DFT results

| compound | symmetry | system | theory | remark | result | experimental value |
|---|---|---|---|---|---|---|
| B2 AlRu | - | - | PBEsol | - | bulk elastic modulus 221 GPa | bulk modulus 208 GPa (polycrystal, experimental column of Table 8) |
| anatase TiO₂ | - | -0.8% biaxial strain in the (100) plane | mBJ | - | calculated direct band gap 3.516 eV | unstrained TiO2 (anatase, I41/amd): smallest direct gap 3.5 eV |
| Mg2CdZn3O6 | Cm | -0.75% uniaxial strain along [001] | r²SCAN | without LO-TO splitting | highest-frequency Γ mode without LO–TO splitting 594 cm^-1 | - |
| In₄CuAg₃ | Pmm2, No. 25 | - | PBEsol | - | electronic density of states near the Fermi level (within about 0.2 eV) 0.351 states/eV per atom | - |
| Ruddlesden–Popper Co₂Sr₃O₅Cl₂ | - | -1.5% uniaxial strain along [110] | r²SCAN | doubtful | highest spin moment of any atom 2.676 μB | - |
| Re2HgGa | P4/mmm | - | LAK | - | electronic density of states near the Fermi level (within about 0.2 eV) 0.898 states/eV per atom; average band velocity magnitude at E_F 4.782 10⁵ m/s | - |
| NbInC₂ | P6₃mc, No. 186 | +1.2% biaxial strain in the (11-20) plane | vdW-DF-C09 | doubtful | CBM effective mass 0.74 m_0 | - |
| Ti2N2O | Cmc21 | +2% uniaxial strain along [100] | GLLB-SC | doubtful | harmonic mean of the directional hole effective masses 2.352 m_0 | - |